h-boron nitride, +3% uniaxial deformation along [1$\bar{1}$00], cell otherwise fixed; GFN1-xTB (tight binding); calculated smallest direct gap: 3.234 eV; vs experimental value: BN (hexagonal (h-BN), P63/mmc): smallest direct gap 6.45 eV (film, doped, 300 K, photocurrent excitation spectroscopy)
TiSiO4 [P2], -1.2% uniaxial strain along [010]; DFT (r2SCAN); lattice constant a: 5.253 Å; lattice constant b: 9.342 Å; lattice constant c: 5.910 Å; density: 2.404 g/cm³; mean distance to the nearest neighbour: 1.683 Å; shortest distance from O to its first shell of neighbours: 1.615 Å
PtAsF, 2D sheet, +3% in-plane uniaxial strain perpendicular to the shortest lattice vector, other dimensions fixed; DFT-PBEsol (remark: doubtful); electron affinity: 4.23 eV
ordered Ti$_{0.75}$Zr$_{0.25}$Si [Pmmm, #47]; PET-OMat-S (machine-learned potential); volume: 15.5 Å³/atom
GaAl2PAs2 [P3m1], at 3 GPa; PET-OMAD-S (machine-learned potential); volume: 21.1 Å³/atom
Cs$_{3}$Bi$_{7}$Se$_{12}$ [Cm, #8], -1% uniaxial strain parallel to [100]; DFT-PBEsol; lattice constant a: 26.94 Å; lattice constant b: 4.192 Å; lattice constant c: 13.19 Å; density: 6.552 g/cm³; mean distance to the nearest neighbour: 2.940 Å; shortest distance from Se to its first shell of neighbours: 2.787 Å; vs experimental value: Cs3Bi7Se12 (Cm): a = 27.733, b = 4.177, c = 13.286 Å (293 K, X-ray diffraction, on the paper's own axes)
Pb2SnHgTe4 [P4mm, tetragonal]; DFT-PBE (remark: doubtful); density of states within about 0.4 eV of the Fermi level: 0.245 states/eV per atom
Ag$_{6}$CSe [P$\bar{6}$m2, #187]; DFT-PBEsol; density of states within about 0.2 eV of the Fermi level: 0.286 states/eV per atom
PbSnO$_{2}$ [P4mm, #99], (001) biaxial strain, ε$_{∥}$ = +3.6%, ε$_{⊥}$ = 0; DFT (LDA); lowest optical phonon at the zone centre (negative if imaginary): 95.62 cm⁻¹
ordered Mo$_{0.5}$W$_{0.5}$N [P4/mmm, #123], at 2.5 GPa; PBE+SOC; density of states within about 0.2 eV of the Fermi level: 0.717 states/eV per atom
SnSi$_{2}$ [Fm$\bar{3}$m, #225]; MS2 (remark: doubtful: it includes the strain energy of another functional's geometry); energy relative to the P3m1 structure: 723.5 meV/atom
Pt4SiGe3 [Pm], +3% biaxial strain in the (001) plane; optB88-vdW; volume: 17.4 Å³/atom
GaAl2P3 [C222], -3% biaxial strain in the (010) plane, other dimensions held; DFT-PBEsol (remark: doubtful); mean electron mass: 0.33 m_e
Ni$_{2}$CN [P4/mmm, #123], at the lattice parameters of V$_{2}$CN; PET-OMat-S (machine-learned potential); lowest optical phonon at the zone centre (negative if imaginary): -325.4 cm⁻¹
LaRu$_{3}$Sn$_{2}$ [P6/mmm, #191]; PET-OMat-S (machine-learned potential); bulk modulus: 133 GPa
Na$_{3}$YCl$_{6}$ (sodium yttrium chloride) [R$\bar{3}$, #148]; SCAN (remark: doubtful: it includes the strain energy of another functional's geometry); energy of formation: -2.32 eV/atom
Al4 Ga1 In1 P6 [No. 21], +1.5% strain applied along the [010] axis; GFN1-xTB (tight binding); volume: 22.4 Å³/atom
CaTi$_{2}$SnO$_{6}$ [Fm$\bar{3}$m, #225]; DFT (LDA) (remark: doubtful); hole mass (harmonic mean over directions): 0.656 m_e
Pb3Se2Te [P-3m1], -0.75% biaxial strain in the (0001) plane; MACE-MPA-0 (machine-learned potential); volume: 31.7 Å³/atom
spinel sodium tungstate, -4.5% uniaxial deformation along [111], cell otherwise fixed; DFT (LDA) (remark: doubtful); hole mass (harmonic mean over directions): 3.972 m_e
PbZnSe$_{2}$ [I4/mcm, #140]; PET-MAD-S 1.6 (machine-learned potential); volume: 23.7 Å³/atom
Ge3C [P3m1]; GFN1-xTB (tight binding); volume: 18.4 Å³/atom
TaSTe [P$\bar{6}$m2, #187]; DFT (LDA); density of states within about 0.2 eV of the Fermi level: 1.031 states/eV per atom
ordered Hf$_{0.75}$Ti$_{0.25}$O$_{2}$ [Amm2, #38]; DFT-PBE; energy of formation: -3.26 eV/atom